Calculated properties

1. ErZrC2 (No. 166): PBE+U density of states at the Fermi level 0.430 states/eV per atom, Fermi velocity averaged over the Fermi surface 6.667 10⁵ m/s, electron spin polarization in an energy window around EF -3.53 %, maximum atom-resolved spin moment 2.992 μB
2. HfZrN2 (P4/mmm), +1% biaxial strain in the (100) plane: vdW-DF-C09 DOS within ~0.2 eV of EF 0.298 states/eV per atom, Fermi velocity averaged over the Fermi surface 10.49 10⁵ m/s
3. K2CdSe2O6 (No. 166), +1% biaxial strain in the (0001) plane: GGA-PBE strain energy 1.009 meV per atom, avg. in-plane stress (+ = tension) 1.130 GPa
4. Cr2NiO3 (P-3m1): r2SCAN meta-GGA enthalpy of formation -1.42 eV atom⁻¹
5. α-WO3 (No. 130): RPBE (remark: doubtful: it includes the strain energy of another functional's geometry) relative energy E_rel (reference: P-421m structure) 6.75 meV per atom
6. CsCl-type MgPd (Pm-3m): r2SCAN meta-GGA (remark: doubtful) Fermi velocity averaged over the Fermi surface 6.468 10⁵ m/s
7. InGa3As2Sb2 (No. 6), -3% biaxial strain in the (001) plane: GGA-PBEsol longest Sb bond length in the first coordination shell 2.772 Å, strain perpendicular to the (001) plane 2.054 %
8. Nb2TiVS8 (Cm): r2SCAN meta-GGA net spin moment 0.16 μB/atom
9. rock-salt SnSe: r2SCAN meta-GGA B0 54 GPa [lab value: SnSe (GeS-type orthorhombic (Phase I), Pnma): bulk modulus 39.8 GPa (powder, 300 K, EOS fit to synchrotron XRD P-V data)]
10. K2TaNbO6 (No. 160), +4.5% biaxial strain in the (0001) plane: RPBE directionally averaged hole effective mass (harmonic mean) 1.786 m₀
11. La4LuSc3O12 (P-1): vdW-DF2 computed minimum direct band gap 3.846 eV
12. NiFe (No. 166), -0.8% biaxial strain in the (0001) plane: MACE-MPA-0 (machine-learned potential) atomic volume 11.3 Å³/atom [lab value: unstrained NiFe (P4/mmm): volume 11.49 Å³/atom (diffraction)]
13. LaMnAu2 (No. 123): GGA-PBEsol enthalpy of formation -0.32 eV atom⁻¹
14. Hg6Se5Te (No. 156), on the lattice of Cd6Se5Te: SevenNet-0 (machine-learned potential) C44 6.37 GPa, VRH Poisson's ratio 0.433, polycrystalline longitudinal sound velocity 2.666 km/s, polycrystalline transverse sound velocity 0.917 km/s, Debye temperature ΘD from the average sound velocity 98.87 K
15. TiAl (R-3m): GGA-PBE atomic volume 16.8 Å³/atom
16. In3GaAl2Sb6 (No. 156): PET-OMat-S (machine-learned potential) minimum optical phonon frequency ω_min at the Γ point (imaginary modes negative) 23.28 cm-1
17. cubic perovskite PbTiO3: PET-MAD-S 1.6+D3(BJ) (machine-learned potential) modulus of rigidity (Hill average) 99.89 GPa, Hill-averaged Young's modulus 252.9 GPa, C11 305.1 GPa, C12 117.5 GPa, C44 104.2 GPa [lab value: C11 234 GPa (cubic paraelectric, 783 K), C44 62 GPa (cubic paraelectric, 783 K); PbTiO3 (P4mm): Young's modulus 81 GPa (298 K)]
18. Sr2MnReO6 (No. 225): GGA-PBEsol (remark: doubtful) DOS within ~0.2 eV of EF 0.357 states/eV per atom, electron spin polarization in an energy window around EF -12.13 %, maximum atom-resolved spin moment 2.824 μB
19. AgCu3Ni2Sn2 (No. 25), -0.75% uniaxial strain along [100]: PET-OMat-S (machine-learned potential) strain energy 0.204 meV per atom, uniaxial stress (tension positive) -0.510 GPa
20. TiCu (P4/nmm), -4.5% biaxial strain in the (001) plane: EAM (force field) strain energy 12.42 meV per atom, avg. in-plane stress (+ = tension) -2.426 GPa
21. Zn2SnGeO6 (R3): SevenNet-l3i5 (machine-learned potential) enthalpy of formation -1.52 eV atom⁻¹
22. RuAs (No. 194): AM05 DOS within ~0.2 eV of EF 0.713 states/eV per atom, Fermi velocity averaged over the Fermi surface 4.386 10⁵ m/s
23. CuAlSSe (No. 9): PET-MAD-S 1.6+D3(BJ) (machine-learned potential) B0 78 GPa
24. TaNbCo4 (No. 164): WC DOS within ~0.4 eV of EF 1.460 states/eV per atom, electron spin polarization in an energy window around EF -9.46 %, maximum atom-resolved spin moment 0.806 μB